First-principles data

Calculations on Fe₆PtNi intermetallic (P4/mmm) with MACE-MPA-0 (machine-learned potential) yield a Voigt–Reuss–Hill shear modulus of 63.86 GPa, a VRH Young's modulus of 173.1 GPa, a C11 of 319.2 GPa, a C12 of 83.55 GPa, a C13 of 191.0 GPa and a C33 of 225.7 GPa.

Calculations on ordered Ga₀.₅Al₀.₅Sb₀.₂₅P₀.₂₅As₀.₅ (Ama2) with GFN1-xTB (tight binding) yield a Voigt–Reuss–Hill shear modulus of 25.75 GPa, a VRH Young's modulus of 68.14 GPa, a highest Γ-point phonon frequency of the simulation cell of 374.6 1/cm, a ΔE relative to the Fmm2 configuration of 6.994 meV atom⁻¹, a Poisson's ratio νH in the Hill approximation of 0.323 and an empirically estimated Vickers hardness of 3.888 GPa.

With EAM (force field), we obtain for Fe4Co3Ni (Cmmm) a Voigt–Reuss–Hill shear modulus of 61.27 GPa and a VRH Young's modulus of 164.3 GPa.

With PET-OMat-S+D3(BJ) (machine-learned potential), we obtain for bismuth sulphide (Bi₂S₃) (R-3m) (at the lattice parameters of Bi₂Se₃) a Voigt–Reuss–Hill shear modulus of 9.75 GPa, a VRH Young's modulus of 22.70 GPa, a C11 of 61.67 GPa, a C12 of 13.47 GPa, a C13 of 3.93 GPa and a C33 of 3.63 GPa. Experimentally, unstrained Bi2S3 (Pnma) has a Young's modulus of 41.5 GPa.

With rev-vdW-DF2, we obtain for ordered Ge₀.₅Sn₀.₅O (P4mm) a Voigt–Reuss–Hill shear modulus of 23.53 GPa, a VRH Young's modulus of 59.84 GPa, a C11 of 101.4 GPa, a C12 of 97.05 GPa and a C13 of 12.08 GPa.

With SevenNet-l3i5 (machine-learned potential), we obtain for Ba₂BiNbO₆ (barium bismuth niobium oxide) (P4/mmm) a Voigt–Reuss–Hill shear modulus of 55.78 GPa, a VRH Young's modulus of 142.3 GPa, a C11 of 229.0 GPa, a C12 of 51.22 GPa, a C13 of 49.08 GPa and a C33 of 196.9 GPa.

Calculations on Rb₂Cs₂PCl (R-3m) with PET-MAD-S 1.6 (machine-learned potential) yield a Voigt–Reuss–Hill shear modulus of 5.84 GPa, a VRH Young's modulus of 14.90 GPa, a C11 of 20.26 GPa, a C12 of 7.94 GPa, a C13 of 7.45 GPa and a C33 of 14.91 GPa.

Calculations on Mg7ZnSe8 (Cmmm) with MACE-MPA-0 (machine-learned potential) yield a Voigt–Reuss–Hill shear modulus of 39.94 GPa, a VRH Young's modulus of 98.85 GPa, a Poisson's ratio νH in the Hill approximation of 0.237, a speed of sound (longitudinal, polycrystalline) of 5.159 km s⁻¹, a polycrystalline shear wave velocity of 3.027 km s⁻¹ and an elastic Debye temperature θD of 364.2 K.